DFT results

Compound; Space group; Case; experimental value; Method; Remark; Result
zinc telluride (ZnTe); P6_422, No. 181; germanium replacing tellurium, substitution level 1/12; undoped ZnTe (F-43m): band gap 2.39 eV (2 K); HSE06; -; "calculated maximum bandgap in the neighbourhood of the Fermi energy 1.032 eV; calculated energy separation between the highest filled and lowest empty states 0.000 eV"
CsNaZnS2; C2/c, No. 15; (100) surface, 10.0 Å thick layer; -; HSE06; -; calculated energy band gap 2.55 eV
Au2Ag3Zn6; -; (001) film, about 10 Å thick (on the ordered crystal's own axes), with Hg for the outermost Au; -; HISS; -; vacuum work function 4.52 eV
SnGeBi2Se5; Cm, No. 8; -; -; HISS+SOC; -; calculated energy band gap 0.31 eV
V6Cr4MoIn; Immm, No. 71; -; -; HSE12s; -; density of states within about 0.4 eV of the Fermi energy 0.635 states/eV per atom
La3AuS6; P-1, No. 2; (110) surface, 3.6 Å thick layer; -; HSE06; -; electron affinity 3.96 eV
CaInO2Cl; C2/m, No. 12; neutral chlorine-site vacancy, 30-atom supercell, elemental reference states; -; SevenNet-l3i5 (machine-learned potential); -; defect formation energy 2.82 eV
HfZrTi2Si8; Pm; Ta substituting for Ti (site 1 of 2), 1 in 4; -; rev-vdW-DF2; -; density of states within about 0.4 eV of the Fermi energy 0.338 states/eV per atom
NbTi2C3; P-3m1, No. 164; neutral hydrogen interstitial, 24-atom supercell, elemental reference states; -; r2SCAN; -; defect formation energy 1.15 eV
Au2CdO4; I4_1/a, No. 88; -; -; r2SCAN; -; average volume per atom 12.8 Å³/atom
Zr2In; C2/m, No. 12; (001) surface, 6.9 Å thick layer; -; PET-MAD-S 1.6 (machine-learned potential); -; surface formation energy 1.55 J m-2
Sn2NiF6; P-3; sheet, 1 layer; -; LDA+U; -; electron affinity 3.86 eV
UPb2; Cmmm, No. 65; (100) surface, 6.7 Å thick layer; -; PBEsol; -; vacuum work function 3.82 eV
ScAuO3; Cmmm, No. 65; neutral gold self-interstitial, supercell size: 30 atoms; -; PBEsol; -; "total spin moment per cell 1 μB; maximum local spin moment 0.234 μB"
Cu2Al; -; (001) slab, thickness t ≈ 11 Å; -; PBEsol; -; density of states within about 0.2 eV of the Fermi energy 0.277 states/eV per atom
Ti2Se; C2/m, No. 12; -; -; rev-vdW-DF2; -; density of states within about 0.4 eV of the Fermi energy 0.966 states/eV per atom
TiTaWAl; P4mm, No. 99; -; -; PBEsol; -; "elastic stiffness constant C13 126.2 GPa; elastic stiffness constant C33 247.9 GPa; elastic stiffness constant C44 90.15 GPa; Hill-averaged Poisson ratio 0.303; longitudinal acoustic velocity (polycrystalline average) 5.010 km/s; isotropic aggregate VS 2.664 km/s"
WTiSi2C4; P3m1, No. 156; (11-20) surface, 4.7 Å thick layer; -; PBEsol; -; surface formation energy 2.28 J m-2
Ti4C3O; Cmmm, No. 65; boron replacing carbon (site 2 of 2), substitution level 1/12; -; OFR2; doubtful: it includes the strain energy of another functional's geometry; substitution energy E_sub 0.95 eV
Sn2PbCd2S5; C2/m, No. 12; -; -; r2SCAN; -; formation energy -0.56 eV atom⁻¹
SbP3S6; Pmc2_1, No. 26; -; -; rev-vdW-DF2; -; average volume per atom 21.2 Å³/atom
molybdenum dinitride (MoN2); P-6m2, No. 187; -; -; HSE06; -; "calculated maximum bandgap in the neighbourhood of the Fermi energy 1.301 eV; calculated energy separation between the highest filled and lowest empty states 1.301 eV"
Hf2VSnSe8; P2/m, No. 10; atomically thin sheet, 1-layer slab; -; rVV10; not the ground state; energy of cleavage 0.41 J m-2
Zn6S3Se2Te; Cm, No. 8; neutral tellurium self-interstitial, 36-atom supercell, elemental reference states; -; HSE06; -; defect formation energy 3.19 eV